{"compound": "aluminum oxybromide", "space_group": "Pmmn", "method": "HSE06", "calculated direct band gap [eV]": 5.69}
{"compound": "AgGaTe2", "space_group": "I-42d", "method": "HSE06", "calculated direct band gap [eV]": 1.19, "D_calc [g cm⁻³]": 5.82, "formation energy with respect to competing phases [meV/atom]": -65, "observed": "band gap 1.32 eV (chalcopyrite, 298 K, direct), density 6.05 g/cm³ (chalcopyrite, X-ray)"}
{"compound": "YAsO₃", "space_group": "Pnma", "method": "r2SCAN", "calculated direct band gap [eV]": 3.45}
{"compound": "Al3AsO6", "space_group": "R3", "method": "HSE06", "calculated direct band gap [eV]": 5.97}
{"compound": "Pb₃PO₂F₇", "space_group": "Amm2", "method": "HSE06", "calculated direct band gap [eV]": 6.27}
{"compound": "CdSnSCl2", "space_group": "Cmcm", "method": "HSE06", "calculated direct band gap [eV]": 3.35}
{"compound": "Bi₂TlCl₇", "space_group": "P-1", "method": "HSEsol", "calculated direct band gap [eV]": 4.33, "calculated Eg^SOC [eV]": 3.40, "D_calc [g cm⁻³]": 4.95, "formation energy with respect to competing phases [meV/atom]": -14}
{"compound": "lead bismuth oxybromide", "space_group": "Cmcm", "method": "HSE06", "calculated direct band gap [eV]": 3.15, "observed": "PbBiO2Br (alloy, I4/mmm): band gap 2.47 eV (optical absorption edge)"}
{"compound": "Zn5Te4S", "space_group": "R3m", "method": "HSE06", "calculated direct band gap [eV]": 1.46}
{"compound": "CdKAs", "space_group": "P4/nmm", "method": "HSE06", "calculated direct band gap [eV]": 0.83}
{"compound": "zinc thioaluminate", "space_group": "Pc", "method": "r2SCANh", "calculated direct band gap [eV]": 4.53, "D_calc [g cm⁻³]": 2.79, "formation energy with respect to competing phases [meV/atom]": 7, "observed": "ZnAl2S4 (wurtzite, P63mc): density 2.727 g/cm³ (calculated from lattice parameters)"}
{"compound": "PbSb2O6-type calcium metaantimonate", "method": "PBE", "calculated direct band gap [eV]": 3.03}
{"compound": "lanthanum oxyhydroxide", "space_group": "Pca2₁", "method": "HSE06", "calculated direct band gap [eV]": 5.99, "D_calc [g cm⁻³]": 5.52, "observed": "LaO(OH) (monoclinic, P21/m): density 5360 kg/m³"}
{"compound": "SrSe₂C₂N₂", "space_group": "C2/c", "method": "HSE06", "calculated direct band gap [eV]": 4.46}
{"compound": "HfMgRb₂S₄", "space_group": "I-42m", "method": "HSE06", "calculated direct band gap [eV]": 3.95}
{"compound": "AcYSeS₂", "space_group": "Cmc2₁", "method": "HSE06", "calculated direct band gap [eV]": 2.13}